Within PBEsol, an isolated sheet of MoReS₄ is found to have a formation energy from the elements of -0.67 eV atom⁻¹.
Within PBEsol, LuScAl2O6 in Fm-3m is found to have an elastic constant C44 of 139.3 GPa.
As measured, MgO (Fm-3m) has a density of 3.58 g/cm³ (magnesia) and a = 4.2 Å (periclase, fully sintered). MgO in Fm3̄m was studied in PBE+D3(BJ), where its mass density equals 3.593 g/cc and its unit cell dimension a equals 4.208 Å.
Within PBEsol, Mg₂BVO₆ in R3 (ε_[112̄0] = -4.5%, uniaxial) is found to have a mean atomic volume of 9.3 Å3/atom.
Within PBE+D2, GaInB₂N₄ in P4̄2m (remark: doubtful: it includes the strain energy of another functional's geometry) is found to have a formation energy from the elements of -0.26 eV atom⁻¹.
As measured, CdP4 (P21/c) has a = 5.27, b = 5.19, c = 7.66 Å (X-ray diffraction, on the paper's own axes). As measured, unstrained CdP4 (monoclinic, P21/c) has a density of 3.9 g/cm³. Within PBEsol, CdP₄ in P2₁/c (ε_[001] = +0.75%, uniaxial) is found to have a unit cell dimension a of 5.211 Å, a b-axis lattice constant of 5.111 Å, a lattice parameter c of 7.658 Å, a mass density of 3.899 g/cc, a nearest-neighbor distance averaged over all atoms of 2.273 Å and a minimum first-shell distance around P of 2.186 Å.
α′-InAg₃ in Pm3̄m was studied in LDA (remark: doubtful: it includes the strain energy of another functional's geometry), where its relative total energy (P6̄m2 phase taken as zero) equals -95.39 meV per atom.
Within r2SCAN, InGaAl2As2Sb2 in Pm is found to have a minimum first-shell distance around Al of 2.493 Å and a maximum first-shell Al–neighbour separation r_max of 2.647 Å.
NiCo₃Si₈ in Pmmm was studied in PBE, where its density of electronic states g(E) within roughly 0.4 eV on either side of the Fermi level equals 0.265 states/eV per atom.
In experiments on unstrained AlKSiO4 (P63), the volume is 14.32 Å³/atom (diffraction). low kalsilite (AlKSiO₄) (under biaxial strain of +1% in the (0001) plane) was studied in PBE, where its mean atomic volume equals 15.2 Å3/atom.
Within revTPSS, Sn₂Ni₃Sb₂ in C2/m (under biaxial strain of +2% in the (100) plane) is found to have a calculated bandgap of 0.00 eV.
Within LAK, CsRbAl2Cl6 in F-43m (remark: doubtful: it includes the strain energy of another functional's geometry) is found to have a formation energy from the elements of -1.76 eV atom⁻¹.